Calculated properties

Formula, Space group, System, Method, Remark, Result, experiment
Ga1 S1 Se1 Tl1, "P-3m1, #164", -, PET-MAD-S 1.6 (machine-learned potential), doubtful: it includes the strain energy of another functional's geometry, E_form -0.43 eV/atom, -
Au-Cu-Sn compound Au3CuSn4, "P2/m, #10", "biaxial ε∥ = -0.8%, (010) plane", GGA-PBE, -, density of states within about 0.2 eV of the Fermi energy 0.349 states/eV per atom; E(ε) − E(0) 0.862 meV atom⁻¹; direction-averaged in-plane stress σip (positive for tension) -0.707 GPa, -
aluminum tantalum niobium oxide Al2TaNbO8, "Cm, #8", "biaxial ε∥ = -2%, (001) plane", GGA-PBE, -, maximum first-shell Al–neighbour separation r_max 1.939 angstrom; out-of-plane strain normal to (001) 2.723 %, -
gallium phosphide GaP, -, in the GaAs lattice, PET-OMat-S (machine-learned potential), -, bulk modulus K 37 GPa, "unstrained GaP (zinc blende, F-43m): bulk modulus = 87.5 GPa (single crystal, single-crystal XRD in diamond anvil cell)"
Ni3Sn4, C2/m, at 6 GPa, SevenNet-0 (machine-learned potential), -, volume per atom 17.4 Å^3/atom, Ni3Sn4 (C2/m) at ambient pressure: volume = 17.86 Å³/atom (diffraction)
Sc-Ag-Cu compound Sc2AgCu, "P4mm, #99", -, DFT-LDA, -, lowest zone-center optical phonon frequency (negative if imaginary) 135.1 cm-1, -
perovskite NaSbO3, Pnma, started as Pna21, DFT-LDA, doubtful: it includes the strain energy of another functional's geometry, relative energy E_rel (reference: Pnma structure) -0.01 meV atom⁻¹, -
B2 In2 N3 P1, "Pmm2, #25", at 2 GPa, rev-vdW-DF2, doubtful, reciprocal of the direction-averaged inverse hole effective mass 0.414 m₀, -